DFT results

r2SCAN run on ziesite (copper pyrovanadate) finished: magnetic moment = 0.0 μB per atom
Boltzmann equation in r2SCAN, with Po's mass set to 127.6 run on zinc-blende beryllium polonide (space group F-43m), temperature: 300, grain: 20, mass of: Po, mass: 127.6 finished: mean lattice thermal conductivity at 300 K by the Boltzmann equation in r2SCAN, with one element's mass changed = 94.15 W/(m K), lattice thermal conductivity in its best direction at 300 K by the Boltzmann equation in r2SCAN, with one element's mass changed = 94.15 W/(m K), lattice thermal conductivity in its worst direction at 300 K by the Boltzmann equation in r2SCAN, with one element's mass changed = 94.15 W/(m K), ratio of the best direction's lattice thermal conductivity to the worst's at 300 K by the Boltzmann equation in r2SCAN, with one element's mass changed = 1.00, mean lattice thermal conductivity with one isotope of each element at 300 K by the Boltzmann equation in r2SCAN, with one element's mass changed = 94.15 W/(m K), mean width of the phonons, as a share of their frequency, at 300 K by the Boltzmann equation in r2SCAN, with one element's mass changed = 0.32 %
r2SCAN+U run on barium monoferrite (space group Cmc21) finished: free path beyond which half of the heat is carried at 300 K by the Boltzmann equation in r2SCAN+U = 39.7 nm, share of the heat-carrying phonons' scattering that is by four-phonon collisions at 300 K by the Boltzmann equation in r2SCAN+U = 8.2 %, share of the lattice thermal conductivity in r2SCAN+U at 300 K that is left in grains of 50 nm = 61.8 %
Boltzmann equation in r2SCAN, with Li's mass set to 20 run on lithium cyanamide (space group I4/mmm), temperature: 300, grain: 20, mass of: Li, mass: 20.0 finished: mean lattice thermal conductivity at 300 K by the Boltzmann equation in r2SCAN, with one element's mass changed = 12.03 W/(m K), lattice thermal conductivity in its best direction at 300 K by the Boltzmann equation in r2SCAN, with one element's mass changed = 12.88 W/(m K), lattice thermal conductivity in its worst direction at 300 K by the Boltzmann equation in r2SCAN, with one element's mass changed = 10.34 W/(m K), ratio of the best direction's lattice thermal conductivity to the worst's at 300 K by the Boltzmann equation in r2SCAN, with one element's mass changed = 1.24, mean lattice thermal conductivity with one isotope of each element at 300 K by the Boltzmann equation in r2SCAN, with one element's mass changed = 12.54 W/(m K), mean width of the phonons, as a share of their frequency, at 300 K by the Boltzmann equation in r2SCAN, with one element's mass changed = 1.50 %
Boltzmann equation in r2SCAN run on Ba2InTaO6 (space group Fm-3m) finished: share of the lattice thermal conductivity that is tunnelling between modes at 300 K by the Boltzmann equation in r2SCAN = 5.75 %, ratio of the best direction's lattice thermal conductivity to the worst's at 300 K by the Boltzmann equation in r2SCAN = 1.00, lattice thermal conductivity in its worst direction at 300 K by the Boltzmann equation in r2SCAN = 6.65 W/(m K), mean width of the phonons, as a share of their frequency, at 300 K by the Boltzmann equation in r2SCAN = 2.08 %, mean lattice thermal conductivity at 300 K by the Boltzmann equation in r2SCAN = 6.65 W/(m K)
r2SCAN run on Ga1 Ge3 Pr4 (space group Pmm2) finished: width of the hyperbolic range of photon energy = 0.04 eV, chroma C* = 1, lightness L* = 72, redness a* = -1, yellowness b* = -1, least plasma energy over polarisations = 1.66 eV
r2SCAN+rVV10 run on Ag2 Ge1 Te4 Zn1 (space group I-4) finished: lattice thermal conductivity along a at 300 K by the Boltzmann equation in r2SCAN = 1.24 W/(m K), lattice thermal conductivity along b at 300 K by the Boltzmann equation in r2SCAN = 1.24 W/(m K), lattice thermal conductivity along c at 300 K by the Boltzmann equation in r2SCAN = 1.16 W/(m K), free path beyond which half of the heat is carried at 300 K by the Boltzmann equation in r2SCAN = 45.2 nm, mean lattice thermal conductivity with one isotope of each element at 300 K by the Boltzmann equation in r2SCAN = 1.22 W/(m K), share of the heat-carrying phonons' scattering that is by four-phonon collisions at 300 K by the Boltzmann equation in r2SCAN = 26.4 %
r2SCAN run on wolframite-type magnesium tungstate (space group P2/c) finished: highest vibration at Γ, without the longitudinal shift = 921 cm⁻¹, strongest Raman line between 120 and 400 cm⁻¹ = 360 cm⁻¹, scattering efficiency of the strongest Raman line between 120 and 400 cm⁻¹ = 101.5 10⁻⁹ per cm and steradian, share of the strongest Raman line between 120 and 400 cm⁻¹ in the spectrum's area = 9 %, scattering efficiency of all the Raman lines between 120 and 400 cm⁻¹, longitudinal ones aside = 240.2 10⁻⁹ per cm and steradian; vs observed: highest zone-centre phonon = 916.8 cm⁻¹ (wolframite, highest Raman-active mode (Ag); infrared modes not listed, Raman spectroscopy)
PBEsol, with HSE06's band energies run on corundum-type indium oxide finished: acoustic phonons' share of the holes' resistance, to the nearest 5% = 5 %, momentum relaxation time of holes = 7 fs, hole mobility along c, where the crystal is tetragonal, trigonal or hexagonal = 5 cm²/(V s), hole mobility from full matrix elements, along the best axis = 5 cm²/(V s), size of the Seebeck coefficient with 10¹⁸ holes per cm³, by that model = 770 μV/K, holes' density-of-states mass on HSE06's bands = 16.80 mₑ
Boltzmann equation in r2SCAN, with Li's mass set to 28 run on Al1 Li1 O1 Y2 (space group P4/mmm), temperature: 300, mass of: Li, mass: 28.0 (remark: without scattering by electrons; metallic, and in good metals electrons carry most of the heat; the lattice part leaves out scattering by electrons, so may be too high) finished: lattice thermal conductivity along b at 300 K by the Boltzmann equation in r2SCAN, with one element's mass changed = 8.64 W/(m K), lattice thermal conductivity along c at 300 K by the Boltzmann equation in r2SCAN, with one element's mass changed = 7.07 W/(m K)
r2SCAN run on Sc3Ni2 (space group I4/mmm) finished: density = 4.73 g/cm³, energy above competing phases = 34 meV/atom, cohesive energy = 4.63 eV/atom, states at Fermi level = 0.79 per eV per atom
HSE06 run on Zn4B6O13 (space group I-43m) finished: calculated least direct gap = 5.66 eV; vs observed: band gap = 5.71 eV (UV cutoff edge in transmission)
r2SCAN run on potassium trisulfide (space group Cmc21) finished: formation energy = -1.0 eV per atom; vs observed: formation enthalpy = -467 kJ/mol (at 298 K, from a table of recommended values)
G0W0@r2SCAN (with r2SCAN's spin-orbit coupling added) run on Al1 Au1 Te2 (space group Ibam) finished: calculated excess of the least direct gap over the band gap by G0W0 with spin-orbit coupling = 0.00 eV
r2SCAN+rVV10 run on Nb1 O5 V1(011) slab (space group Pnma) finished: surface energy = 0.6 J/m²
r2SCAN, harmonic run on CsTe2O6 (space group R-3m) finished: lowest optical phonon at Γ (negative if imaginary) by r2SCAN = 57 cm⁻¹, highest phonon at Γ without the LO shift by r2SCAN = 734 cm⁻¹, lowest phonon among the waves that double the cell (negative if imaginary) by r2SCAN = 38 cm⁻¹, most imaginary phonon (negative, or 0 if there is none) by r2SCAN = 0 cm⁻¹, top of the phonon spectrum by r2SCAN = 751 cm⁻¹, mean phonon frequency by r2SCAN = 325 cm⁻¹
r2SCAN run on Pd4Sn (space group I4/m) finished: shear modulus = 39 GPa, Young's modulus = 109 GPa
Boltzmann equation in r2SCAN run on In2(CN2)3 (space group R-3c) finished: share of the lattice thermal conductivity that is tunnelling between modes at 300 K by the Boltzmann equation in r2SCAN = 9.45 %, ratio of the best direction's lattice thermal conductivity to the worst's at 300 K by the Boltzmann equation in r2SCAN = 1.93, lattice thermal conductivity in its worst direction at 300 K by the Boltzmann equation in r2SCAN = 3.41 W/(m K), mean width of the phonons, as a share of their frequency, at 300 K by the Boltzmann equation in r2SCAN = 2.49 %, mean lattice thermal conductivity in r2SCAN at 300 K = 4.47 W/(m K)
r2SCAN run on AuCu3-type YbIn3 finished: volume = 24 Å³ per atom; vs observed: volume = 24.51 Å³/atom (diffraction)
optB86b-vdW run on Mg5In3 (space group Fmmm) finished: volume = 23 Å³ per atom
r2SCAN run on Hf1 La1 O6 Sb1 (space group P312) finished: static dielectric constant = 17
Boltzmann equation in r2SCAN+U run on Ga2VO4 (space group Imma) (remark: without scattering by electrons or spins) finished: ratio of the best direction's lattice thermal conductivity to the worst's at 300 K by the Boltzmann equation in r2SCAN+U = 1.12, lattice thermal conductivity in its worst direction at 300 K by the Boltzmann equation in r2SCAN+U = 22.90 W/(m K), mean lattice thermal conductivity at 300 K by the Boltzmann equation in r2SCAN+U = 23.83 W/(m K)
r2SCAN run on Mg2 Se1 Te1 (space group P-4m2) finished: volume = 30 Å³ per atom
HSE06 run on NiO (space group Fm-3m) finished: volume = 9 Å³ per atom; vs observed: volume = 9.08 Å³/atom (diffraction)
r2SCAN+rVV10 run on arsenopyrite-type RuSbTe(010) slab finished: surface energy = 1.3 J/m²
r2SCAN+rVV10 run on Tl2Cu2SnTe4 (space group Fmm2), (110) surface finished: ionization energy = 5.1 eV
r2SCAN+rVV10 run on In5 Pb1 Sb3 Te1(22-1) slab (space group P1) finished: surface energy = 0.5 J/m²
r2SCAN run on Cu3AsSe2S2 (space group C2) finished: density = 5.14 g/cm³, energy above competing phases = 24 meV/atom, cohesive energy = 3.42 eV/atom, states at Fermi level = 0.14 per eV per atom
r2SCAN run on Cs1 S4 Sb2(10-1) slab (space group P-1) finished: ionization energy = 4.4 eV
r2SCAN+U run on O7 Rb4 V2 (space group C2/m) finished: magnetic moment = 0.0 μB per atom
r2SCAN run on Fe5 Ir1 Si2 (space group P-4m2) finished: volume = 12 Å³ per atom
AMSET without the carriers' screening of phonons (r2SCAN's bands fitted to HSE06's, with spin-orbit coupling) run on Mg4 N4 Ti1 (space group Cmcm), temperature: 900, bands: hse06, carriers: holes, doping: 19 finished: mobility of holes at 900 K by AMSET = 1 cm²/(V s), mobility of holes at 900 K by AMSET along the second-best axis = 1 cm²/(V s), share of polar phonons in the pure crystal's scattering of holes at 900 K = 83 %, rate at which polar phonons scatter holes in the pure crystal at 900 K = 425.9 per ps, mobility with 10¹⁹ holes per cm³ at 900 K by AMSET = 1 cm²/(V s), conductivity with 10¹⁹ holes per cm³ at 900 K by AMSET = 2 S/cm